DFT results

Compound & Symmetry & Case & Method & Result & experiment \\
\hline
Pb4SnSe5 & I4/mmm & (100) surface, 8.8 Å film & PET-MAD-S 1.6 (machine-learned potential) & surface energy 0.26 J/m2 & - \\
orthorhombic HfMgB4 & Pmmm, orthorhombic & - & DFT-PBE & density of states within about 0.4 eV of the Fermi level 0.214 states/eV per atom & - \\
BaTaSbO6 & P312 & neutral O interstitial, 27-atom cell, from the pure elements & MACE-MPA-0 (machine-learned potential) & defect formation energy 1.04 eV & - \\
orthorhombic zinc monoarsenide (ZnAs) & Pbca, orthorhombic & (100) facet, 8.6 Å thick film & MACE-MPA-0 (machine-learned potential) & surface energy 0.45 J/m2 & - \\
rock-salt stannous telluride & - & - & DFT-PBE & lattice constant a 6.407 Å; density 6.220 g/cm³; mean distance to the nearest neighbour 3.204 Å; mean distance from Te to its 6 nearest neighbours 3.204 Å & a = 6.321 Å (rock salt, powder X-ray diffraction), density 6.45 g/cm³ (cubic) \\
(010)-oriented monoclinic SnGeTe2 surface & Cm, monoclinic & 6.4 Å thick film & DFT-PBE & surface energy 0.30 J/m2 & - \\
cubic InMo6As & Pm-3, cubic & - & DFT-PBEsol & lattice constant a 4.983 Å & - \\
orthorhombic PbGeO4 & Cmmm, orthorhombic & V_{O}^{0} (3-fold site), 24-atom supercell, elemental reference states & DFT (LDA) & defect formation energy 2.62 eV & - \\